Calculated properties

PBE+D3 gives In<sub>2</sub>GaP<sub>3</sub> (indium gallium phosphide) (Cm) (Cm ordering) a hole mass (harmonic mean over directions) of 0.181 m_e.

DFT (PBEsol) predicts that Ru (+1% isotropic strain within the (0001) plane) has a lattice constant a of 2.719 Å, a lattice constant c of 4.221 Å, a density of 12.42 g/cm³, a mean distance to the nearest neighbour of 2.630 Å, a shortest distance from Ru to its first shell of neighbours of 2.630 Å and a longest distance from Ru to its first shell of neighbours of 2.719 Å. Measurements on unstrained Ru (P63/mmc) find a density of 12.2 g/cm³ (at STP). Measurements on unstrained Ru (hcp, P63/mmc) find a = 2.706, c = 4.282 Å (293 K).

DFT (PBE) gives GaIn2BP4 (Pm) an energy of formation of -0.07 eV per atom.

GW (G₀W₀@PBE) gives MgGeN<sub>2</sub> (P3m1) (at 6 GPa) a computed smallest direct gap of 1.643 eV. In the lab, MgGeN2 (Pna21) shows a band gap of 4.28 eV (film, optical transmittance).